{"compound": "hexagonal MgNi₃Rh₃P₄ (10-11) surface", "space_group": "P-6m2", "system": "sites: 1", "method": "RPA, on RPBE's structures", "ΔE_C* (RPA) [eV]": 2.61}
{"compound": "orthorhombic Ga₂O₃", "space_group": "Pbcn", "method": "r²SCANh", "calculated E_gap [eV]": 4.26, "experiment": "Ga2O3 (beta, monoclinic, C2/m): band gap 4.6 eV (powder, 300 K, diffuse reflectance)"}
{"compound": "rhombohedral Ca₁₅HgAl₂₄O₅₂", "space_group": "R3m", "method": "DFT-HSE06", "calculated E_gap [eV]": 4.83}
{"compound": "orthorhombic Tm₂Ni₂In (010) surface", "space_group": "Cmmm", "method": "learned potential, on a structure that it relaxed and DFT didn't", "E_ads of CO (MLIP energy and geometry, no DFT relaxation) [eV]": -1.72}
{"compound": "tetragonal YPt₄In₄", "space_group": "P4₂/nmc", "method": "DFT-r2SCAN", "net spin moment [μ_B/atom]": 0.00}
{"compound": "cubic NiC₄O₄", "space_group": "Pa-3", "method": "G0W0 from r²SCAN", "calculated min. direct gap (G0W0, incl. SOC) [eV]": 6.38, "smallest vertical gap minus band gap by single-shot GW including spin-orbit effects [eV]": 0.00}
{"compound": "rhombohedral As₂Te₃", "method": "r²SCAN+D4", "crystal elongation from the Wulff construction": 1, "flatness of the minimum-surface-energy crystal shape": 1.59, "percentage area of the main crystallographic form in the equilibrium habit [%]": 32, "average surface energy γ_avg of the Wulff particle [J/m^2]": 0.22, "energy of formation of a 5 nm nanocrystal [eV atom⁻¹]": 0.067, "equilibrium morphology sphericity": 0.91}
{"compound": "D03-ordered Fe₃Co", "system": "Nᵢ", "method": "DFT-r2SCAN", "E_bind (single N interstitial) [eV]": -0.69, "V(host + one N atom) − V(host) [Å^3]": 7.9, "net spin moment change of the simulation cell after inserting one nitrogen atom [μ_B]": 0.47}
{"compound": "orthorhombic CaZn₂F₆", "space_group": "Pnma", "method": "DFT-r2SCAN", "E_form [eV atom⁻¹]": -3.13}
{"compound": "monoclinic BaAs₂S₄", "space_group": "P2₁/c", "method": "DFT-HSE06", "calculated direct band gap [eV]": 2.27, "calculated band-gap energy (incl. SOC) [eV]": 2.16}
{"compound": "HgBiSb", "space_group": "P3m1", "method": "DFT-r2SCAN", "theoretical density [g/cm3]": 9.22, "ΔE vs. competing phases [meV/atom]": 56, "cohesive energy of the solid [eV atom⁻¹]": 1.72, "density of states at the Fermi energy [per eV per atom]": 0.28}
{"compound": "SnSb2Te4", "space_group": "R-3m", "method": "HSE06+D3", "net spin moment [μ_B/atom]": 0.00}